DFT results

crystal; symmetry; system; functional; remark; result; measured
K8Ag2Au2Bi3Sb; Cm; -; PET-OMat-S+D3(BJ) (machine-learned potential); -; bulk modulus B_0 19 GPa; -
PtPdSi2; Pmc2_1; -; GGA-PBEsol; -; "a 3.535 Å; b lattice parameter 6.004 Å; lattice parameter c 5.548 Å; mass per unit volume 10.09 g/cm³; average nearest-neighbor distance ⟨d_NN⟩ 2.426 Å; minimum distance between any two atoms 2.412 Å"; -
CuIn2S4; I4_1/amd; manganese-on-indium substitution, substitution level 1/8; DFT-LDA; -; "total spin moment m_s of the cell 2.552 Bohr magnetons; max. atomic spin moment m_s 3.082 Bohr magnetons"; -
stishovite (SiO2); P4_2/mnm; -; r²SCAN; -; calculated bandgap 6.48 eV; optical gap = 8.75 eV (single crystal, 290 K, optical absorption threshold)
ordered MgGe0.5Sn0.5N2; Pc; -; optB88-vdW; -; ΔE_f -0.72 eV per atom; -
ordered YTa0.5Nb0.5O4; C2; neutral oxygen self-interstitial, 24-atom cell, chemical potentials of the pure elements; GGA-PBEsol; doubtful: it includes the strain energy of another functional's geometry; formation energy E_f 1.16 eV; -
rutile GeO2; P42/mnm; (110) surface, 9.5 Å film; HSE06@PBE; -; VBM depth below vacuum 9.05 eV; -
CsY2CAs; P4mm; P substituting for C, 1 in 6; GGA-PBEsol; -; "a 4.800 Å; lattice parameter c 7.516 Å; mean distance between the dopant and its 4 nearest neighbours 2.738 Å; ΔV_atom/V_atom 3.046 %"; -